We ran GGA-PBEsol on AlB2-type ThAl2 (+1.2% [0001] uniaxial strain) (remark: without LO-TO splitting) and found that its highest optical phonon frequency at Γ is 400 1/cm.

When ZrTiS4 (space group P-3m1) (-2.4% biaxial strain in the (0001) plane) is calculated with LDA, the frequency of the lowest Γ-point optical mode (negative values denote imaginary frequencies) is 45.41 1/cm.

When ScZnSi (space group P-6m2, hexagonal) is calculated with GGA-PBE, the electronic DOS in a window of about ±0.4 eV centered on the Fermi energy is 0.431 states/eV per atom and the largest normal-mode wavenumber at the simulation cell's Brillouin-zone center is 341.6 1/cm.

When SrTiO2Se (space group Pmm2, orthorhombic) is calculated with SevenNet-0 (machine-learned potential), the frequency of the lowest Γ-point optical mode (negative values denote imaginary frequencies) is -115.8 1/cm.

When tantalum pentoxide (space group Cmmm, orthorhombic) (+1.6% [100] uniaxial strain) is calculated with r²SCAN (remark: doubtful), the average electron effective mass is 0.43 mₑ.

We ran LAK on LuSi2TaO8 (space group I-4m2, tetragonal) (remark: doubtful: it includes the strain energy of another functional's geometry) and found that its E_form is -3.27 eV atom⁻¹.

We ran GGA-PBE on CdMnS2 (space group Cm) (+2.4% uniaxial strain along [100], other dimensions held) and found that its magnetization M is 0.00 μB/atom.

We ran GGA-PBE on ordered Cs0.75Rb0.25Cl (space group Cmmm, orthorhombic) (biaxially strained by -1% in the (001) plane) and found that its maximum first-shell bond length around rubidium is 3.526 Å and its lattice strain Δd/d0 of the (001) planes is 0.341 %.

We ran MACE-MPA-0 (machine-learned potential) on HfSnSi2O8 (space group I-4m2, tetragonal) (-3.6% (001) biaxial strain, out-of-plane dimension fixed) and found that its energy relative to the unstrained structure is 44.56 meV atom⁻¹ and its avg. in-plane stress (+ = tension) is -20.24 GPa.

When NiFe (space group P4/nmm) (started as Cmme) is calculated with GGA-PBE, the magnetization M is 1.55 μB/atom. Measurements on Fe0.5Ni0.5 (alloy, Fm-3m) find a saturation moment per atom of 1.65 μB (magnetisation).

When AuAlTe2 (space group P3m1, trigonal) (-3.6% (0001) biaxial strain, out-of-plane dimension fixed) is calculated with GGA-PBEsol, the mean nearest-neighbour (NN) spacing is 2.582 Å, the shortest bond length from Al to its first coordination sphere is 2.526 Å and the maximum first-shell bond length around aluminum is 2.685 Å.

When TaCrC2 (space group P4/mmm, tetragonal) is calculated with GGA-PBE (remark: without LO-TO splitting), the highest optical phonon frequency at Γ is 638 1/cm.

We ran GGA-PBE on HfSnO4 (space group I41/a) and found that its relative energy E_rel (reference: P-4m2 structure) is -16.28 meV atom⁻¹.

We ran PET-OMat-S+D3(BJ) (machine-learned potential) on NbCoSn half-Heusler (biaxially strained by -0.75% in the (001) plane) and found that its energy relative to the unstrained structure is 2.070 meV atom⁻¹ and its avg. in-plane stress (+ = tension) is -2.575 GPa.

We ran EAM (force field) on Ti2W5 (space group Fmmm, orthorhombic) (+2% [100] uniaxial strain, lateral dimensions fixed) and found that its energy relative to the unstrained structure is 7.583 meV atom⁻¹ and its tension-positive uniaxial stress is 7.266 GPa.

When InGa2Al3N6 (space group P3m1) (+1.12% shear strain between [1-100] and [0001]) is calculated with GGA-PBEsol, the calculated lowest direct bandgap is 1.002 eV.